3R-copper scandium oxide by rigid-ion Morse (force field) => average volume per atom 12.7 Å^3/atom; vs expt.: volume = 12.75 Å³/atom (diffraction)